Q: What does DFT (PBEsol) give for YInGaAlN₄ in Pm, no. 6?
A: The computed smallest direct gap is 1.507 eV.

Q: What does DFT (PBEsol) give for LaYIr₄ in F4̄3m, no. 216?
A: The volume is 18.1 Å³ per atom.

Q: What does M11 give for Al₂CS in P4̄m2, no. 115 (3 GPa)?
A: The computed smallest direct gap is 7.200 eV.

Q: What does vdW-DF-cx give for In₄S₄TeSe in Imm2, no. 44 (remark: doubtful: it includes the strain energy of another functional's geometry)?
A: The formation energy is -0.52 eV per atom.

Task: estimate the DFT (PBEsol) result for HfAl₂Mn₃ in P4/mmm, no. 123 (+1.8% shear, axes [100] and [001]) (remark: doubtful: it relaxed to a cell whose proportions differ from the given one's by over 8%).
Answer: lowest optical phonon at the zone centre (negative if imaginary) 119.6 cm⁻¹

Task: estimate the revM11 result for AsNO in I2₁2₁2₁, no. 24.
Answer: computed smallest direct gap 10.19 eV

Task: estimate the SevenNet-l3i5 (machine-learned potential) result for PtAg3 in Pm-3m (at 2 GPa) (remark: without LO-TO splitting).
Answer: highest zone-center phonon 170 cm⁻¹

Task: estimate the r2SCAN meta-GGA result for RbBiSe₂ in R3̄m, no. 166.
Answer: formation energy -0.91 eV per atom

Task: estimate the LMBJ result for Sr₂PdSe in R3̄m, no. 166 (remark: doubtful).
Answer: hole mass (harmonic mean over directions) 1.680 m_e

Q: What does DFT (PBEsol) give for Mg₃BN₃ in P4/mmm, no. 123?
A: The shear modulus (Hill average) is 51.08 GPa, the Young's modulus (Hill average) is 134.1 GPa, the elastic constant C11 is 275.5 GPa, the elastic constant C12 is 23.22 GPa and the elastic constant C13 is 51.93 GPa.

Task: estimate the SCAN+rVV10 result for CaIrO3-type MgSiO₃ (+1% axial strain in the [010] direction).
Answer: volume 8.1 Å³ per atom
In experiments on unstrained MgSiO3 (Pbca), the volume is 10.39 Å³/atom (diffraction).

Q: What does r2SCAN meta-GGA give for BaB2HfO6 in R-3 (+2% uniaxial strain along [11-20], other dimensions held)?
A: The lowest optical phonon at the zone centre (negative if imaginary) is 76.10 cm⁻¹.

Q: What does r2SCAN meta-GGA give for PdMn₈ in I4/mmm, no. 139 (cell parameters taken from PdNi₈) (remark: doubtful: a missing or small moment may come from starting with too little spin, or none)?
A: The density of states within about 0.2 eV of the Fermi level is 1.179 states/eV per atom.

Task: estimate the BEEF-vdW result for BaCaSnBi in Pmmm, no. 47.
Answer: volume 35.2 Å³ per atom

Q: What does PBEsol0 give for InAl2Sb3 in Pmn21?
A: The computed band gap is 1.83 eV.

Task: estimate the DFT (PBEsol) result for BeAl₂Te₃Se in P1, no. 1.
Answer: computed band gap 1.54 eV